- Sb2S3 in R-3m: PBE+D3 calculated electronic band gap 0.20 eV [observed: Sb2S3 (orthorhombic, Pnma): band gap 1.7 eV (300 K)]
- cubic perovskite CsCaF3 in Pm-3m, +2.25% shear strain between [110] and [001]: r²SCAN calculated electronic band gap 8.06 eV
- α-PbO2-type SnO2 in Pbcn: GGA-PBEsol calculated electronic band gap 1.25 eV [observed: SnO2 (Pbcn): band gap 3.74 eV (film, optical transmission)]
- BaSrHf2O6 in Fm-3m, biaxially strained by +1% in the (111) plane, cell otherwise fixed: HSE06@PBE calculated electronic band gap 5.28 eV